Calculations on WMoN2 (P-3m1) with DFT-PBEsol yield a crystallographic density Dx of 12.91 g/cm³ and a nearest-neighbor distance averaged over all atoms of 2.166 angstrom.
Calculations on SnIn2Li (Fm-3m, No. 225) with DFT-PBEsol yield a crystallographic density Dx of 6.111 g/cm³, a nearest-neighbor distance averaged over all atoms of 3.153 angstrom, a length of lattice vector a of 7.282 angstrom and an average distance from the In site to its 8 nearest neighbors of 3.153 angstrom.
With DFT-PBEsol, we obtain for Ni6Si2Ge (P-6, No. 174) a crystallographic density Dx of 8.066 g/cm³, a nearest-neighbor distance averaged over all atoms of 2.324 angstrom and a shortest Ni–neighbor distance in the first coordination shell of 2.281 angstrom.
With DFT-PBE, we obtain for Al2PN (P-4m2, No. 115) a crystallographic density Dx of 2.729 g/cm³, a nearest-neighbor distance averaged over all atoms of 2.074 angstrom, a length of lattice vector a of 3.500 angstrom, a lattice constant c of 4.914 angstrom and an average distance from the Al site to its 4 nearest neighbors of 2.149 angstrom.
Calculations on ZrTa3C4 (Cmmm, No. 65) with DFT (r2SCAN) yield a crystallographic density Dx of 12.25 g/cm³, a nearest-neighbor distance averaged over all atoms of 2.241 angstrom, a length of lattice vector a of 6.401 angstrom, a unit cell dimension b of 9.046 angstrom, a lattice constant c of 3.193 angstrom and an average distance from the Zr site to its 6 nearest neighbors of 2.300 angstrom.
With DFT-PBEsol, we obtain for GaSbAs2 (R3m) a crystallographic density Dx of 5.460 g/cm³, a nearest-neighbor distance averaged over all atoms of 2.575 angstrom, a length of lattice vector a of 4.607 angstrom, a lattice constant c of 16.95 angstrom and an average distance from the Sb site to its 4 nearest neighbors of 2.658 angstrom.
With DFT-PBE, we obtain for NiCdO2 (Pmmm, No. 47) a crystallographic density Dx of 7.191 g/cm³, a nearest-neighbor distance averaged over all atoms of 2.272 angstrom, a length of lattice vector a of 3.212 angstrom, a unit cell dimension b of 3.214 angstrom, a lattice constant c of 4.544 angstrom and an average distance from the Cd site to its 6 nearest neighbors of 2.272 angstrom.
With PBE+D3(BJ), we obtain for ZrSnGe2O8 (Pmm2, No. 25) a crystallographic density Dx of 6.072 g/cm³, a nearest-neighbor distance averaged over all atoms of 1.941 angstrom, a length of lattice vector a of 3.217 angstrom, a unit cell dimension b of 3.674 angstrom, a lattice constant c of 11.18 angstrom and an average distance from the Sn site to its 4 nearest neighbors of 2.001 angstrom.
Calculations on Heusler InAu2Tm (Fm-3m, No. 225) with DFT-PBEsol yield a crystallographic density Dx of 13.83 g/cm³, a nearest-neighbor distance averaged over all atoms of 2.978 angstrom, a length of lattice vector a of 6.878 angstrom and an average distance from the Au site to its 8 nearest neighbors of 2.978 angstrom. Experimentally, InAu2Tm (Fm-3m) has a = 6.856 Å.
Calculations on AgNi (Pm-3m, No. 221) with DFT-PBEsol yield a crystallographic density Dx of 10.27 g/cm³, a nearest-neighbor distance averaged over all atoms of 2.596 angstrom, a length of lattice vector a of 2.997 angstrom and a minimum pair distance r_min around Ag sites of 2.596 angstrom.
With DFT-PBE, we obtain for MnLiPO4 (R-3, No. 148) (remark: not the ground state) a crystallographic density Dx of 3.058 g/cm³, a nearest-neighbor distance averaged over all atoms of 1.668 angstrom, a length of lattice vector a of 5.032 angstrom, a lattice constant c of 23.30 angstrom and a minimum pair distance r_min around Mn sites of 2.110 angstrom. Experimentally, MnLiPO4 (lithiophyllite, Pnma) has a density of 3.542 g/cm³ (X-ray cell).
With DFT-PBEsol, we obtain for GaFe (Pm-3m, No. 221) a crystallographic density Dx of 8.965 g/cm³, a nearest-neighbor distance averaged over all atoms of 2.472 angstrom, a length of lattice vector a of 2.854 angstrom and an average distance from the Fe site to its 8 nearest neighbors of 2.472 angstrom.
With DFT (r2SCAN), we obtain for SiGeAs2O (P21, No. 4) a crystallographic density Dx of 4.218 g/cm³, a nearest-neighbor distance averaged over all atoms of 1.971 angstrom, a length of lattice vector a of 6.119 angstrom, a unit cell dimension b of 6.159 angstrom, a lattice constant c of 6.262 angstrom and a lattice parameter β (conventional cell) of 117.2 °.
With DFT-PBEsol, we obtain for NiRu2TiSi4 (Pm, No. 6) a crystallographic density Dx of 6.487 g/cm³, a nearest-neighbor distance averaged over all atoms of 2.376 angstrom, a length of lattice vector a of 5.654 angstrom, a unit cell dimension b of 3.006 angstrom, a lattice constant c of 6.341 angstrom and a lattice parameter β (conventional cell) of 90.19 °.
With DFT (LDA), we obtain for MoCr3N2 (Imm2, No. 44) a crystallographic density Dx of 7.839 g/cm³, a nearest-neighbor distance averaged over all atoms of 1.932 angstrom, a length of lattice vector a of 3.820 angstrom, a unit cell dimension b of 4.006 angstrom, a lattice constant c of 7.751 angstrom and an average distance from the Cr site to its 3 nearest neighbors of 1.943 angstrom.
Calculations on HgCo2Ti (Fm-3m, No. 225) with DFT-PBE yield a crystallographic density Dx of 10.89 g/cm³, a nearest-neighbor distance averaged over all atoms of 2.627 angstrom, a length of lattice vector a of 6.067 angstrom and an average distance from the Hg site to its 8 nearest neighbors of 2.627 angstrom.
Calculations on HfSnSe4 (Cmmm) with DFT-PBEsol yield a crystallographic density Dx of 6.461 g/cm³, a nearest-neighbor distance averaged over all atoms of 2.635 angstrom, a length of lattice vector a of 8.877 angstrom, a unit cell dimension b of 9.049 angstrom, a lattice constant c of 3.923 angstrom and a minimum pair distance r_min around Sn sites of 2.651 angstrom.
Calculations on NaCaNbBiO6 (F-43m) with DFT (r2SCAN) yield a crystallographic density Dx of 5.418 g/cm³, a nearest-neighbor distance averaged over all atoms of 2.177 angstrom, a length of lattice vector a of 8.267 angstrom and an average distance from the Ca site to its 12 nearest neighbors of 2.925 angstrom.
With DFT-PBEsol, we obtain for ZnSnO2 (P3m1, No. 156) a crystallographic density Dx of 6.058 g/cm³, a nearest-neighbor distance averaged over all atoms of 2.062 angstrom, a length of lattice vector a of 3.295 angstrom, a lattice constant c of 18.90 angstrom and an average distance from the Sn site to its 4 nearest neighbors of 2.336 angstrom.
With DFT-PBEsol, we obtain for TaTi (Cmmm, No. 65) a crystallographic density Dx of 11.14 g/cm³, a nearest-neighbor distance averaged over all atoms of 2.802 angstrom, a length of lattice vector a of 3.229 angstrom, a unit cell dimension b of 4.581 angstrom, a lattice constant c of 4.611 angstrom and a minimum pair distance r_min around Ti sites of 2.802 angstrom.
With DFT-PBEsol, we obtain for MgLaNi2S6 (Fm-3m) a crystallographic density Dx of 4.441 g/cm³, a nearest-neighbor distance averaged over all atoms of 2.412 angstrom, a length of lattice vector a of 8.910 angstrom and an average distance from the Mg site to its 12 nearest neighbors of 3.150 angstrom.
Calculations on LiI (P63mc, No. 186) with DFT-PBEsol yield a crystallographic density Dx of 3.495 g/cm³, a nearest-neighbor distance averaged over all atoms of 2.743 angstrom, a length of lattice vector a of 4.496 angstrom, a lattice constant c of 7.266 angstrom and an average distance from the Li site to its 4 nearest neighbors of 2.744 angstrom. In experiments on LiI (Fm-3m), the density is 4.08 g/cm³ (theoretical density). In experiments on LiI (P63mc), a = 4.514, c = 7.311 Å (film, X-ray diffraction).
With DFT-PBE, we obtain for NiCo2IrGe2 (P-4m2, No. 115) a crystallographic density Dx of 10.49 g/cm³, a nearest-neighbor distance averaged over all atoms of 2.393 angstrom, a length of lattice vector a of 3.680 angstrom, a lattice constant c of 6.007 angstrom and an average distance from the Co site to its 13 nearest neighbors of 2.837 angstrom.
Calculations on PbTe (P63/mmc, No. 194) with DFT-PBE yield a crystallographic density Dx of 7.770 g/cm³, a nearest-neighbor distance averaged over all atoms of 3.298 angstrom, a length of lattice vector a of 4.559 angstrom, a lattice constant c of 7.949 angstrom and a minimum pair distance r_min around Pb sites of 3.298 angstrom. When PbTe (Fm-3m) is measured, the density is 8.16 g/cm³ (given as specific gravity).
Calculations on AlLaO3 (P3m1, No. 156) with DFT-PBEsol yield a crystallographic density Dx of 5.484 g/cm³, a nearest-neighbor distance averaged over all atoms of 2.046 angstrom, a length of lattice vector a of 3.523 angstrom, a lattice constant c of 6.025 angstrom and an average distance from the Al site to its 4 nearest neighbors of 1.971 angstrom. When AlLaO3 (pseudocubic perovskite, R-3c) is measured, the density is 6.51 g/cm³ (single crystal, 298 K).
Calculations on Al2PAs (R3m, No. 160) with DFT (LDA) yield a crystallographic density Dx of 3.138 g/cm³, a nearest-neighbor distance averaged over all atoms of 2.379 angstrom, a length of lattice vector a of 3.911 angstrom, a lattice constant c of 38.31 angstrom and an average distance from the Al site to its 4 nearest neighbors of 2.395 angstrom.
With DFT-PBE, we obtain for HgCdTe2 (P3m1, No. 156) (P3m1 order with 12% unlike pairs) a crystallographic density Dx of 6.439 g/cm³, a nearest-neighbor distance averaged over all atoms of 2.875 angstrom, a length of lattice vector a of 4.690 angstrom and a lattice constant c of 30.77 angstrom.
With DFT-PBEsol, we obtain for Ga2In4Sb3As3 (Cm, No. 8) a crystallographic density Dx of 5.600 g/cm³, a nearest-neighbor distance averaged over all atoms of 2.616 angstrom, a length of lattice vector a of 19.03 angstrom, a unit cell dimension b of 4.348 angstrom, a lattice constant c of 8.753 angstrom and a lattice parameter β (conventional cell) of 103.3 °.
With DFT-PBE, we obtain for ZrHf2C3 (I4/mmm, No. 139) a crystallographic density Dx of 10.54 g/cm³, a nearest-neighbor distance averaged over all atoms of 2.321 angstrom, a length of lattice vector a of 3.301 angstrom, a lattice constant c of 14.01 angstrom and an average distance from the Zr site to its 6 nearest neighbors of 2.339 angstrom.
With DFT (r2SCAN), we obtain for Ti2SrBa3O8 (Amm2, No. 38) a crystallographic density Dx of 5.747 g/cm³, a nearest-neighbor distance averaged over all atoms of 2.181 angstrom, a length of lattice vector a of 5.631 angstrom, a unit cell dimension b of 5.631 angstrom, a lattice constant c of 13.18 angstrom and an average distance from the Ti site to its 6 nearest neighbors of 1.988 angstrom.
Calculations on GaAlSr (P-6m2, No. 187) with DFT-PBEsol yield a crystallographic density Dx of 3.921 g/cm³, a nearest-neighbor distance averaged over all atoms of 2.833 angstrom, a length of lattice vector a of 4.368 angstrom, a lattice constant c of 4.724 angstrom and an average distance from the Ga site to its 3 nearest neighbors of 2.522 angstrom.
Calculations on CsCu2Br3 (Cmcm) with DFT-PBEsol yield a crystallographic density Dx of 4.955 g/cm³, a nearest-neighbor distance averaged over all atoms of 2.637 angstrom, a length of lattice vector a of 9.597 angstrom, a unit cell dimension b of 12.45 angstrom, a lattice constant c of 5.608 angstrom and a mean first-shell distance ⟨R⟩ for the Br site of 2.466 angstrom. Experimentally, it has a = 9.871, b = 12.348, c = 5.813 Å (diffraction, on the paper's own axes).